## O4 Pb3 Sn1 [I4mm], 2D sheet, 2L
rVV10 results
remark: doubtful
electron affinity: 2.26 eV

## alpha-GeS
HSE06@PBE results
calculated smallest direct gap: 1.773 eV
experimental value: smallest direct gap 1.59 eV (single crystal, 295 K, photoreflectance)

## (010)-oriented Al1 Ga1 In1 P3 surface [Imm2], t_film = 6.0 Å
DFT (PBE) results
ionization potential: 5.33 eV

## Ge4 Se1 Sn1 Te4 [Cm], neutral Te-on-Ge antisite defect (Te_Ge) (site 3 of 4), 30-atom supercell, elemental reference states
PET-OMAD-S (machine-learned potential) results
remark: doubtful: it includes the strain energy of another functional's geometry
formation energy: 0.90 eV

## Os1 Sb1 Se1 [P2_1/c]
SCAN results
calculated band gap: 1.29 eV

## Au1 Pd1, thin (110)-oriented layer, approx. thickness: 10 Å, orientation: {100} (parent cubic basis)
DFT (PBEsol) results
work function: 5.46 eV

## CdAl2Se4 [Fd-3m], As substituting for Se, 3.12% As
DFT (PBEsol) results
lattice constant a: 10.82 Å
mean distance from the doped site to its 4 nearest neighbours: 2.535 Å
change in volume per atom: 0.079 %

## (10-10)-oriented In1 N1 surface, t_film = 9.2 Å
HSEsol results
calculated smallest direct gap: 0.974 eV
experimental value: bulk In1 N1 (P63mc): band gap 0.69 eV